Calculated properties

formula, space group, functional, remark, ΔEf [eV/atom], observed
KAuCl4, C2/c, SCAN+rVV10, doubtful: it includes the strain energy of another functional's geometry, -1.17, "KAuCl4 (P21/c): formation enthalpy = -609 kJ/mol, or -1.052 eV/atom (isoperibol solution calorimetry)"
rhombohedral PdAg₆, R3̄, r²SCAN+rVV10, -, -0.04, -
TiTaFeCo, F-43m, MACE-MPA-0 (machine-learned potential), -, -0.26, -
rhombohedral Al₄BAs₄Sb, R3m, PET-MAD-S 1.6 (machine-learned potential), -, -0.26, -
trigonal OsCrKO₆, P312, SCAN, -, -1.59, -
monoclinic Be₂Si₂PAs₃, C2, TPSS, -, -0.26, -
tetragonal SnIn₄Ca₅, P4/mmm, MACE-MPA-0 (machine-learned potential), -, -0.51, -
orthorhombic MoTiHf₄, Amm2, DFT (PBEsol), -, 0.03, -